{"compound": "ordered Hf0.6Zr0.4N", "space_group": "C2/m", "system": "neutral interstitial N, 30-atom supercell", "method": "r2SCAN", "density of states N(E) averaged over approximately EF ± 0.4 eV [states/eV per atom]": 0.251}
{"compound": "orthorhombic palladium diselenide", "system": "neutral Se antisite on the Pd site, 24-atom cell, Pd-rich growth conditions", "method": "rVV10", "formation energy [eV]": 2.20}
{"compound": "Ta2O5", "space_group": "Cmmm", "system": "(110) surface, 11.0 Å film", "method": "PBEsol", "valence band maximum below the vacuum level [eV]": 6.51}
{"compound": "Zn2SiGeP4", "space_group": "I-4", "method": "r2SCAN", "remark": "doubtful: it includes the strain energy of another functional's geometry", "E_mix (ref. ZnGeP2 and ZnSiP2, both I-42d) [meV atom⁻¹]": 0.242}
{"compound": "W2MoS3Se3", "space_group": "Cm", "method": "PBE+D3(BJ)", "cell parameter a [Å]": 12.60, "b-axis length [Å]": 3.220, "cell length c [Å]": 9.709, "mass density [g/cm³]": 7.886, "mean NN distance [Å]": 2.444, "lattice angle β of the conventional cell [degrees]": 121.6}
{"compound": "Si5GeC6", "space_group": "P31m", "method": "WC", "remark": "doubtful: it includes the strain energy of another functional's geometry", "formation energy [eV/atom]": 0.15}
{"compound": "ordered Ba0.5Sr0.5Zr0.5Ti0.5O3", "space_group": "F-43m", "method": "PBEsol", "atomic volume [A^3/atom]": 13.2}
{"compound": "CuAu-type MgIn(110) surface", "system": "slab thickness = 9.3 Å", "method": "LDA", "work function [eV]": 4.16}
{"compound": "NaMoO2(11-20) surface", "space_group": "R-3m", "system": "slab thickness = 5.6 Å", "method": "r2SCAN", "remark": "doubtful: the gap is so narrow that the bands may be crossed or inverted", "calculated band gap Eg [eV]": 0.11}
{"compound": "WO3", "space_group": "Pm-3m", "system": "neutral W vacancy, 32-atom cell, W-rich", "method": "LDA", "remark": "doubtful: it includes the strain energy of another functional's geometry", "formation energy [eV]": 19.14}
{"compound": "Hf2ZrSi3N8", "space_group": "P1", "system": "neutral N vacancy (site 8 of 8), 28-atom cell, from the pure elements", "method": "PBE", "remark": "doubtful: it includes the strain energy of another functional's geometry", "formation energy [eV]": 2.97}
{"compound": "LuOF", "space_group": "R-3m", "system": "(0001) surface, 12.4 Å film", "method": "HSE06@PBE", "electron affinity χ [eV]": 1.72}
{"compound": "SiC", "space_group": "P-6m2", "system": "sheet, 1 layer", "method": "r²SCAN+rVV10", "mean NN distance [Å]": 1.776, "geometric thickness (center to center of the outermost atoms) [Å]": 0.000, "cell parameter a [Å]": 3.076}
{"compound": "SnSi2Ge3", "space_group": "P3m1", "system": "Bi replacing Ge (next to 4 Si), 1 out of 12", "method": "PBE", "ΔE_sub [eV]": 1.12}
{"compound": "ordered GaP0.5As0.5(11-20) surface", "space_group": "P3m1", "system": "slab thickness = 5.9 Å", "method": "HSE06@PBE", "calculated band gap Eg [eV]": 1.57, "experiment": "bulk GaP0.5As0.5 (alloy, F-43m): band gap 2.0 eV (300 K)"}
{"compound": "beta-Ga2O3", "space_group": "C2/m", "system": "(100) surface, 6.1 Å film", "method": "PBE+D3", "electron affinity χ [eV]": 5.03, "experiment": "electron affinity 4 eV (single crystal, (100) face, photoemission spectroscopy)"}